* Al2S2IBr (#8), +2.4% [010]/[100] shear strain: rev-vdW-DF2 computed bandgap energy 1.7 eV
* Ni2AuPb (#123): GGA-PBEsol computed bandgap energy 0.0 eV
* Cs2AcLaSeS3 (#6): HSE computed bandgap energy 3.3 eV
* Mg2In2Br5Cl (#139): HSE computed bandgap energy 3.8 eV
* thallium hexafluorophosphate (#166): mBJ+SOC computed bandgap energy 7.3 eV
* Co2Sn2Si (#164): GGA-PBEsol computed bandgap energy 0.0 eV
* TiTaSnSe6 (#156), lattice parameters set to HfTaSnSe6 values: LDA computed bandgap energy 0.0 eV
* Li3TaO4 (C2/m), +2% biaxial strain in the (001) plane, other dimensions held: HSE computed bandgap energy 4.0 eV [observed: unstrained Li3TaO4 (alloy, Fm-3m): band gap = 4.65 eV]
* PbGeSiN4 (#74): HSE computed bandgap energy 1.3 eV
* TiPdGeSi (Pmn21): HSE computed bandgap energy 0.0 eV
* SiO2 (C2221): r²SCAN computed bandgap energy 6.3 eV [observed: SiO2 (phase not stated): band gap = 9.0 eV (indirect)]
* B2 AlCo (#221): HSE (remark: doubtful) computed bandgap energy 0.0 eV [observed: band gap = 0 eV (metallic, no gap)]
* RbKS5 (#8), at 3 gigapascals: LDA computed bandgap energy 1.0 eV
* BiTeF (P63mc), +2% biaxial strain in the (0001) plane, other dimensions held: HSE computed bandgap energy 1.8 eV
* Cs2Li3At5 (#12), +3.6% equibiaxial strain in (100), other strain components zero: optB88-vdW computed bandgap energy 2.9 eV
* TiNb2CN2 (#8): HSEsol computed bandgap energy 0.0 eV
* RbPCl6 (#12): LDA computed bandgap energy 1.2 eV
* InAlPAs (#25), ε_biax = +2% in the (001) plane: M06-SX computed bandgap energy 1.9 eV
* Sn2GeS2Se4 (#156): r²SCAN+rVV10 computed bandgap energy 0.2 eV
* BaMgTe2 (#63): GGA-PBEsol computed bandgap energy 1.2 eV
* Al2Ru (Pmmm): LDA computed bandgap energy 0.0 eV [observed: Al2Ru (Fddd): band gap = 0.3 eV (polycrystal, 95% dense, Arrhenius fit of resistivity above 500 K)]
* GeSi3 (#59), ε_biax = -1.5% in the (001) plane: TASK computed bandgap energy 0.8 eV
* kesterite Ag2ZnSiSe4: HISS+SOC computed bandgap energy 2.4 eV
* Ba2TiTaO6 (#123), lattice parameters set to Ba2ZrTaO6 values: HSE computed bandgap energy 0.0 eV